Simulation summary

LAK predicts that NbOSe in Cmmm has a density of states within about 0.2 eV of the Fermi energy of 0.466 states/eV per atom.
PET-OMat-S (machine-learned potential) gives the lanthanum ruthenium copper antimonide La2RuCuSb4 in P-4m2 a volume of 25.4 Å^3/atom.
PET-OMat-S (machine-learned potential) gives the lead tin sulfide PbSnS2 in R-3m (under biaxial strain of +1.5% in the (11-20) plane) a volume of 26.5 Å^3/atom.
PBEsol predicts that CoNiCuAl3 in P4mm (on the lattice of PtNiCuAl3) has a magnetic moment per atom of 0.08 Bohr magnetons per atom.
PBE predicts that LiZnPO4 in Pnma (remark: doubtful) has a mh* (harmonic average over directions) of 2.132 m_0.
r2SCAN+D3(BJ) gives the magnesium tin oxide MgSnO2 in Imma (-2.4% uniaxial deformation along [010]) (remark: doubtful) an electron effective mass m* of 0.93 m_0.
PW91 gives the Fe-Co-Pt-Ni compound Fe2Co3Pt7Ni2 in P4mm (remark: doubtful: it includes the strain energy of another functional's geometry) an E_form of -0.10 eV per atom.
PW91 gives the tantalum molybdenum nitride TaMoN2 in P-3m1 a density of states within about 0.2 eV of the Fermi energy of 0.390 states/eV per atom.
revPBE predicts that TaAl in P4/mmm (+2% uniaxial strain along [001]) (remark: without LO-TO splitting) has a highest Γ-point phonon frequency of 279 1/cm.
Experimentally, Cd (P63/mmc) has a volume of 21.59 Å³/atom (diffraction). PW91 predicts that hcp Cd in P63/mmc has a volume of 22.7 Å^3/atom.
AM05 gives the Ru-Ag compound RuAg in Cmmm (under 6 GPa pressure) (remark: doubtful) a magnetic moment per atom of 0.00 Bohr magnetons per atom.
Measurements on Fe (Fm-3m) find an ordered moment of 0.7 μB (γ, for Fe, neutron diffraction). LDA predicts that γ-Fe (remark: not the ground state) has a density of states within about 0.2 eV of the Fermi energy of 1.780 states/eV per atom, an average Fermi velocity of 3.507 10⁵ m/s and a largest local magnetic moment (spin contribution) of 0.004 μ_B.
B3LYP gives B2Al3P4As in R3m a calculated smallest direct gap of 1.979 eV.
PBE gives WMoN2 in Pmm2 (+4.5% biaxial strain in the (010) plane) a d_max from N to its first coordination shell of 2.283 Å and a strain along the (010) plane normal of -2.732 %.
MACE-MPA-0 (machine-learned potential) gives the lithium bismuth tin oxide LiBiSn2O6 in P4/mmm a C44 of 51.39 GPa, a Poisson's ratio (Voigt–Reuss–Hill average) of 0.305, a longitudinal sound speed in the polycrystalline material of 5.930 km s⁻¹, a speed of sound (shear waves, polycrystal) of 3.140 km s⁻¹ and a Debye characteristic temperature from elastic data of 439.9 K.
Experiment gives Cs2PtCl6 (Fm-3m) an optical gap of 2.16 eV (powder). LDA gives vacancy-ordered double perovskite Cs2PtCl6 in Fm-3m a calculated smallest direct gap of 1.871 eV.
HSE06@PBE predicts that SrPb2TeO6 in Fm-3m has a calculated energy band gap of 3.54 eV.
PBEsol predicts that pyrite-type CdS2 has an E_form of -0.37 eV per atom.
PBEsol gives ordered PdTe0.5Se1.5 in P21 (under biaxial strain of -2.25% in the (010) plane) a volume of 20.2 Å^3/atom.
PBE predicts that ordered Ge0.125Si0.875 in I-42m (under biaxial strain of -1.5% in the (001) plane) has a calculated smallest direct gap of 0.743 eV.
PBE0 gives Ga2AsBi in P-4m2 a calculated energy band gap of 0.00 eV.
HSE06@PBE predicts that cubic SrF2 in Fm-3m (under biaxial strain of -1.6% in the (110) plane) has a calculated smallest direct gap of 9.239 eV.
LDA gives the cobalt nickel boride CoNiB in Fmmm a density of states within about 0.2 eV of the Fermi energy of 0.821 states/eV per atom, an electron spin polarization in an energy window around EF of -24.92 % and a largest local magnetic moment (spin contribution) of 0.717 μ_B.
PBEsol gives BaCuPbO4 in I4mm (+0.75% biaxial strain in the (100) plane) a c-axis lattice parameter of 12.66 Å, a crystallographic density Dx of 8.095 g cm⁻³, a mean nearest-neighbour (NN) spacing of 2.107 Å, a smallest first-neighbour distance of barium of 2.560 Å and a d_max from Ba to its first coordination shell of 2.807 Å.